Simulation summary

Task: estimate the PBEsol result for tungsten incorporated on the molybdenum sublattice in Ta2Mo (space group P4/nmm) (1 out of 8).
Answer: DOS within ~0.4 eV of EF 0.912 states/eV per atom

Task: estimate the r2SCAN result for Hf5Ti2C7 (space group C2/m).
Answer: DOS within ~0.4 eV of EF 0.132 states/eV per atom

Q: What does HSE06 give for neutral antisite boron on the nickel sublattice in NiB (space group C2/c) (periodic cell with 32 atoms)?
A: The DOS within ~0.4 eV of EF is 0.232 states/eV per atom.

Task: estimate the r2SCAN result for neutral antisite tellurium on the tungsten sublattice (next to 6 Se) in TaWSe3Te (space group P3m1) (periodic cell with 36 atoms) (remark: doubtful: the cells may differ in a second way, such as a distortion that only some of them made, so their differences needn't come from the stated change).
Answer: DOS within ~0.4 eV of EF 0.397 states/eV per atom

Task: estimate the HISS result for antimony incorporated on the silicon sublattice (site 3 of 4) in TiNi3Si4 (space group Pmc2_1) (doped with 6.25% antimony).
Answer: DOS within ~0.4 eV of EF 0.272 states/eV per atom

Q: What does r2SCAN give for Si7C (space group Cm)?
A: The DOS within ~0.4 eV of EF is 0.066 states/eV per atom.

Q: What does r²SCAN+SOC give for a neutral Zn-on-La antisite in La2Zn3GaGe4 (space group P-4m2) (30-atom cell)?
A: The DOS within ~0.4 eV of EF is 0.271 states/eV per atom.

Task: estimate the LDA result for a neutral Co vacancy in CoPtSi (space group F-43m) (24-atom cell).
Answer: DOS within ~0.4 eV of EF 0.576 states/eV per atom

Task: estimate the vdW-DF-C09 result for Ir substituting for Co in Ti4CoAl3 (space group Cm) (1 in 5).
Answer: DOS within ~0.4 eV of EF 0.958 states/eV per atom

Q: What does r²SCAN+SOC give for selenium incorporated on the carbon sublattice in V2GaC (space group P6_3/mmc) (1 out of 8)?
A: The DOS within ~0.4 eV of EF is 0.644 states/eV per atom.

As measured, Ba4Ru3O10 (Cmce) has an ordered moment of 1 μB (for Ru, roughly, the largest, on the Ru at the trimers' ends).
Task: estimate the PBEsol result for Ba4Ru3O10 (space group Cmce).
Answer: DOS within ~0.4 eV of EF 0.555 states/eV per atom, near-EF spin polarization -3.72 % and largest on-site spin moment 0.493 Bohr magnetons

Q: What does MGGAC give for ordered Hf2Sn0.5Ge0.5 (space group P4/mcc)?
A: The DOS within ~0.4 eV of EF is 0.379 states/eV per atom.